Simulation summary

According to HSE06@PBE, SrPbF₄ (R3̄m) (-1% biaxial strain in the (0001) plane) has a calculated band gap of 5.91 eV.

At the PBEsol level, Ga₂NSb (P3m1) shows a volume of 17.9 Å³/atom.

According to WC, VTeF₂ (P4/mmm) (remark: not the ground state) has a volume of 19.3 Å³/atom.

At the PBE level, Zr2VN (P63/mmc) (on the lattice of Zr2AlN) shows a calculated band gap of 0.00 eV.

At the SCC-DFTB (tight binding) level, β-tin Si (I4₁/amd) shows a bulk modulus of 147 GPa. When Si (diamond, Fd-3m) is measured, the bulk modulus is 98 GPa.

According to EAM (force field), L12 PdPt₃ (remark: without LO-TO splitting) has a highest zone-center phonon frequency of 182 cm-1.

At the PBEsol level, InFe3O6 (R3) shows a hole mass (harmonic mean over directions) of 1.818 m_e and a largest spin moment on one atom of 3.538 μB.

At the PBE level, AgCuO (Cmme) shows a density of 6.549 g/cm³, a mean distance to the nearest neighbour of 1.939 Å, a lattice constant a of 6.065 Å, a lattice constant b of 7.428 Å, a lattice constant c of 4.219 Å and a mean distance from the Ag site to its 2 nearest neighbours of 2.146 Å.

According to PBE, MnCrGe₂ (Fm3̄m) has a formation energy of 0.12 eV/atom.

At the r²SCAN level, InGaAsSb (P3m1) (+1% biaxial strain in the (0001) plane, other dimensions held) shows a density of states within about 0.2 eV of the Fermi level of 0.092 states/eV per atom.

At the PBE level, La₂RuCuSb₄ (P4̄m2) shows a lattice constant a of 4.463 Å, a lattice constant c of 10.24 Å, a density of 7.569 g/cm³, a mean distance to the nearest neighbour of 2.952 Å, a shortest distance from Sb to its first shell of neighbours of 2.656 Å and a longest distance from Sb to its first shell of neighbours of 3.413 Å.

At the PBE level, Nb₄FeC₃ (P6₃/mmc) shows a largest spin moment on one atom of 1.970 μB.

According to PBEsol, YScTa₂Ga₄As₄ (C222) has a lattice constant a of 8.833 Å, a lattice constant b of 9.059 Å, a lattice constant c of 5.153 Å, a density of 8.652 g/cm³, a mean distance to the nearest neighbour of 2.686 Å and a shortest distance from Y to its first shell of neighbours of 2.764 Å.

According to PBE, GaAlAsSb (R3m) (-1% biaxial strain in the (0001) plane) has a lattice constant a of 4.204 Å, a lattice constant c of 20.87 Å, a density of 4.576 g/cm³, a mean distance to the nearest neighbour of 2.536 Å, a shortest distance from Ga to its first shell of neighbours of 2.551 Å and a longest distance from Ga to its first shell of neighbours of 2.684 Å.

According to PBE+D3(BJ), Sb₂SeTe₂ (R3m) (-1.6% biaxial strain in the (0001) plane) has a strain normal to the (0001) plane of 1.756 %.

At the HSE06@PBE level, CsBa₂AsCl₂ (P6̄m2) shows a calculated band gap of 1.67 eV.

According to PBEsol, ordered In₀.₅Ga₀.₅As (R3m) (on the lattice of InGaP2) (remark: without LO-TO splitting) has a highest zone-center phonon frequency of 285 cm-1.

At the MACE-MPA-0 (machine-learned potential) level, PdPt₃Ge₂Si₂ (Pm) shows a shear modulus (Hill average) of 52.28 GPa, a Young's modulus (Hill average) of 141.0 GPa, a Poisson's ratio (Hill average) of 0.349, a longitudinal speed of sound in a polycrystal of 4.392 km/s, a transverse speed of sound in a polycrystal of 2.117 km/s and an elastic Debye temperature of 281.8 K.

At the PET-OMAD-S+D3(BJ) (machine-learned potential) level, Zn₆S₂Se₃Te (P3m1) (remark: without LO-TO splitting) shows a highest zone-center phonon frequency of 337 cm-1.

At the PBEsol level, hexagonal NiS (-2.4% biaxial strain in the (0001) plane) (remark: without LO-TO splitting) shows a highest zone-center phonon frequency of 298 cm-1. When unstrained NiS (R3m) is measured, the highest zone-centre phonon is 370 cm⁻¹ (Raman).

According to GLLB-SC, beta-Si3N4 (P63/m) has a calculated band gap of 7.25 eV. As measured, Si3N4 (amorphous) has a band gap of 5.0 eV (stoichiometric).

At the PBE level, Sr2TiMnO6 (P4/mmm) (P4/mmm order with 67% unlike pairs) (remark: doubtful: it includes the strain energy of another functional's geometry) shows an energy relative to the Fm-3m order of 12.86 meV/atom.

According to WC, Ta₂VC₃ (P3̄m1) (-2.4% uniaxial strain along [0001]) has a density of states within about 0.2 eV of the Fermi level of 0.412 states/eV per atom.

According to PET-MAD-S 1.6+D3(BJ) (machine-learned potential), CdZnAsI (P3m1) has a bulk modulus of 34 GPa.

According to PBE, Mn₃Ir₂Pt₃ (Ibam) has a volume of 14.3 Å³/atom.

According to LDA, Tl₃Ge (P6₃/mmc) has a density of 11.40 g/cm³, a mean distance to the nearest neighbour of 3.219 Å, a lattice constant a of 6.599 Å, a lattice constant c of 5.300 Å and a mean distance from the Ge site to its 12 nearest neighbours of 3.267 Å.

At the PET-OMAD-S (machine-learned potential) level, Bi₂O₂Se (I4/mmm) (-3% uniaxial strain along [001]) shows a lowest optical phonon at the zone centre (negative if imaginary) of 57.87 cm⁻¹.

According to HSE06@PBE, ordered W₀.₅Mo₀.₅Se₂ (P6̄m2) has a calculated band gap of 1.32 eV. In experiments on W0.5Mo0.5Se2 (monolayer, P63/mmc), the optical gap is 1.65 eV (monolayer, 12 K, photoluminescence).

At the MACE-MPA-0 (machine-learned potential) level, V₂HfCN₂ (P3m1) (remark: without LO-TO splitting) shows a highest zone-center phonon frequency of 524 cm-1.

According to PBE, Sn2Si3 (R3m) has a density of 4.055 g/cm³, a mean distance to the nearest neighbour of 2.541 Å, a lattice constant a of 4.206 Å, a lattice constant c of 51.58 Å and a mean distance from the Sn site to its 4 nearest neighbours of 2.602 Å.

At the PBEsol level, rutile VO₂ (+1% uniaxial strain along [100]) shows a volume of 9.6 Å³/atom. When unstrained VO2 (P42/mnm) is measured, the volume is 9.77 Å³/atom (diffraction).

According to PBE, ScY₂InO₆ (R3) has a calculated smallest direct gap of 4.013 eV.